Computed values

Crystal; Space group; System; Functional; Remark; Result; experimental value
tetragonal AgNi4Ca2Sb3; P-4m2, #115; -; DFT-LDA; -; volume per atom 18.1 Å³/atom; -
orthorhombic GeMgSe2; Cmc21, #36; -; PET-OMat-S (machine-learned potential); -; lowest zone-center optical phonon frequency (negative if imaginary) 31.15 1/cm; -
orthorhombic Ni5Co6Ir; Cmmm, #65; -; SevenNet-l3i5 (machine-learned potential); -; volume per atom 11.1 Å³/atom; -
cubic NiGe; F-43m, #216; -; RPA@r2SCAN; -; E_form 0.45 eV per atom; -
rhombohedral Ga2Au2LaMg2; R-3m, #166; -; PET-MAD-S 1.6 (machine-learned potential); -; bulk modulus 81 GPa; -
C50H60N4S2; P-1; at 2 GPa; rVV10; doubtful: the cell isn't fully relaxed; volume per atom 8.1 Å³/atom; C50H60N4S2 (P-1) at ambient pressure: volume 9.71 Å³/atom (293 K, diffraction)
tetragonal PtCaBa; P4/nmm, #129; -; PET-MAD-S 1.6 (machine-learned potential); -; lowest zone-center optical phonon frequency (negative if imaginary) 46.20 1/cm; -
InCrFBrCl; Pmm2; spins ferromagnetic; HSE06 hybrid DFT; -; magnetization M 0.80 μB per atom; -